DFT results

* BaSrCo$_{4}$O$_{8}$ in No. 147, +3% uniaxial deformation along [0001], cell otherwise fixed: PBEsol avg. NN distance r$_{NN}$ 1.952 angstrom, shortest Sr–neighbor distance in the first coordination shell 2.541 angstrom, maximum distance from Sr to its first-shell neighbors 2.541 angstrom
* W$_{2}$SnS$_{6}$ in No. 156: TASK (remark: doubtful: the gap is so narrow that the bands may be crossed or inverted) calculated minimum vertical band gap 1.524 eV
* NbTiMoSe$_{6}$ in No. 156: rVV10 (remark: doubtful) maximum atom-resolved spin moment 0.135 Bohr magnetons
* CoNiAl$_{4}$O$_{8}$ in No. 216: MACE-MPA-0 (machine-learned potential) (remark: not the ground state) lowest zone-center optical phonon frequency (negative if imaginary) 174.1 1/cm
* Y$_{5}$Ti$_{3}$N$_{8}$ in No. 166, -1.6% [1$\bar{1}$00] uniaxial strain: LDA N(E) within ~0.4 eV of E$_{F}$ 0.273 states/eV per atom
* MoV$_{2}$C in No. 63: r2SCAN volume per atom 11 Å^3/atom
* Cu$_{3}$AgNb$_{4}$O$_{12}$ in No. 1, P = 5 GPa: HSE06 calculated minimum vertical band gap 2.076 eV
* Pd2Co3Pt2Ni in I-4m2, +1.5% biaxial strain in the (100) plane: PBEsol spin polarisation of the electronic states near the Fermi level -65.60 %, maximum atom-resolved spin moment 1.928 Bohr magnetons, strain-induced change in total energy 5.058 meV per atom, average in-plane normal stress (+ tensile, − compressive) 4.074 GPa
* B2 NiMn in No. 221, -2% [001] uniaxial strain: PET-OMat-S (machine-learned potential) volume per atom 12 Å^3/atom; vs lab value: unstrained NiMn (Pm-3m): volume 13.23 Å³/atom (diffraction)
* CmPt2 in Fd-3m, at 12 GPa: HSE06 net magnetic moment μ 2.4 μB per atom
* TaCu$_{3}$ in No. 59: EAM (force field) (remark: doubtful: it relaxed to a cell whose proportions differ from the given one's by over 8%) volume per atom 13 Å^3/atom
* Fe4PtPdNi2 in Cmmm, at 2.5 GPa: TASK calculated E$_{g}$ 0.0 eV
* zircon-type ZrSiO$_{4}$, (110) in-plane biaxial strain of +2%: r2SCAN strain-induced change in total energy 8.491 meV per atom, average in-plane normal stress (+ tensile, − compressive) 6.349 GPa
* Ni$_{10}$SeS$_{7}$ in No. 1: HSE06 (remark: doubtful: it includes the strain energy of another functional's geometry) ΔH$_{f}$ -0.3 eV/atom
* U2RuGa8 in P4/mmm, +1.6% uniaxial strain along [001]: PBEsol+SOC (remark: not the ground state; doubtful) calculated E$_{g}$ 0.0 eV
* Li$_{2}$CuIn in No. 216: MACE-MPA-0 (machine-learned potential) polycrystalline shear modulus in the Voigt-Reuss-Hill approximation 27.01 GPa, isotropic Young's modulus in the Voigt–Reuss–Hill (VRH) scheme 67.06 GPa, elastic stiffness constant C$_{11}$ 62.81 GPa, elastic stiffness constant C$_{12}$ 33.43 GPa, elastic stiffness constant C$_{44}$ 40.57 GPa, polycrystalline Poisson's ratio ν (Hill average) 0.241